Simulation summary

Crystal & Symmetry & System & experiment & Theory & Remark & Result \\
\hline
AlB3N4 & Amm2 & - & - & DFT-HSE06 & - & volume 7.2 Å³ per atom \\
ZnSiO3 & R3c & - & - & DFT-HSE06 & - & calculated smallest direct gap 5.790 eV; hole mass (harmonic mean over directions) 2.073 m_e \\
intermetallic CrPt5 & No. 6 & +2.4% uniaxial strain along [010] & - & DFT-HSE06 & - & volume 15.4 Å³ per atom \\
zinc peroxide & No. 205 & +1.5% uniaxial strain along [111] & ZnO2 (Pa-3): band gap = 4.6 eV (nanostructure, optical absorption) & RS-DDH & doubtful: the k-points may have missed a band edge, or a crossing of bands & calculated band gap 5.13 eV \\
CrNbO3 & R-3c & - & - & DFT (LDA) & - & density of states within about 0.2 eV of the Fermi level 0.719 states/eV per atom; spin polarisation near the Fermi level 50.93 %; largest spin moment on one atom 3.716 μB \\
C3H5ClN2Se & No. 14 & - & - & r2SCAN+D3(BJ) & - & formation energy -0.14 eV per atom \\
rutile VO2 & P42/mnm & +0.75% shear strain between [110] and [001] & - & DFT-HSE06 & - & largest spin moment on one atom 1.021 μB \\
lanthanum indium telluride (La2InTe) & No. 63 & - & - & SCAN+rVV10 & - & formation energy -1.24 eV per atom \\
Au2ZnGa3 & Pn-3m & - & - & DFT-HSE06 & doubtful & density of states within about 0.4 eV of the Fermi level 0.303 states/eV per atom \\
niobium chromium boride (Nb2CrB6) & No. 191 & - & - & rSCAN & - & calculated band gap 0.00 eV \\
osmium silver copper oxide (OsAg2CuO4) & No. 10 & - & - & DFT-r2SCAN & doubtful & density of states within about 0.2 eV of the Fermi level 0.475 states/eV per atom \\
ordered Hf0.25Zr0.25Ti0.5NbGe & No. 38 & - & - & DFT-PBEsol & - & volume 17.3 Å³ per atom \\
intermetallic Zr6AuSn & No. 200 & - & - & DFT-PBEsol & - & formation energy -0.44 eV per atom \\
bismuth telluride & No. 164 & +2% biaxial strain in the (0001) plane, other dimensions held & unstrained Bi2Te3 (tetradymite, R-3m): electron mass = 0.58 m_e (density-of-states) & rev-vdW-DF2 & - & mean electron effective mass 0.11 electron masses \\
δ-AuSn & P63/mmc & - & formation enthalpy = -30.5 kJ/mol (at 273 K, by metal solution calorimetry) & DFT-PBEsol & - & formation energy -0.21 eV per atom \\
C2MgSiTi4 & No. 187 & - & - & PET-OMAD-S (machine-learned potential) & - & bulk modulus 115 GPa \\
URh5Al2 & I4/mmm & - & - & DFT-PBEsol & - & lowest optical phonon at the zone centre (negative if imaginary) 107.7 cm⁻¹ \\
B2CuGeO6 & No. 148 & - & - & DFT-r2SCAN & - & density of states within about 0.2 eV of the Fermi level 0.491 states/eV per atom; spin polarisation near the Fermi level -100 %; largest spin moment on one atom 0.711 μB \\
intermetallic Hf4InBi & No. 65 & - & - & GAM & - & volume 22.7 Å³ per atom \\
ordered Hf0.5Zr0.5Nb2MoC3 & No. 6 & - & - & DFT-HSE06 & - & formation energy -0.55 eV per atom \\
RhCo6Pt & P-6m2 & - & - & DFT-r2SCAN & - & lattice constant a 5.167 Å; lattice constant c 4.088 Å; density 11.45 g/cm³; mean distance to the nearest neighbour 2.489 Å \\
Mo2S2SeTe & - & sheet, +2.4% biaxial strain in its plane & - & MGGAC & - & share of 589 nm light that the free film absorbs 7.176 %; share of 193 nm light that the free film absorbs 12.75 % \\
ordered GaSbTe2.5Se0.5 & No. 1 & - & - & DFT-HSE06 & - & volume 34.4 Å³ per atom \\
GeO6PbSe & No. 149 & -1.5% uniaxial strain along [0001] & - & DFT-HSE06 & - & calculated smallest direct gap 3.641 eV; energy relative to the unstrained cell 1.365 meV/atom; uniaxial stress, positive in tension -2.044 GPa \\
Mn2V2O7 & C2/c & - & - & PET-OMat-S (machine-learned potential) & - & lowest optical phonon at the zone centre (negative if imaginary) 72.07 cm⁻¹ \\
Ti3Ge & Pm-3n & - & - & DFT-HSE06 & - & density of states within about 0.2 eV of the Fermi level 0.868 states/eV per atom \\
AuCuF2Pb2S2 & No. 115 & - & - & LAK & - & volume 18.9 Å³ per atom \\
B20 CoGe & P213 & - & band gap = 0 eV (metallic, no gap) & DFT-PBEsol & - & calculated band gap 0.00 eV \\
C8H8Br4 & No. 14 & - & - & DD-PBE0 & - & calculated band gap 5.75 eV \\
rubidium indium bismuth iodide (Rb2InBiI6) & No. 225 & - & - & DFT (LDA) & - & formation energy -1.25 eV per atom \\
cubic TiS2 & Fd-3m & -2.4% uniaxial strain along [001] & unstrained TiS2 (1T, P-3m1): band gap = 0.17 eV & DFT-HSE06 & - & calculated band gap 0.18 eV \\
ZrV3O6 & R-3 & - & - & MACE-MPA-0 (machine-learned potential) & - & bulk modulus 123 GPa \\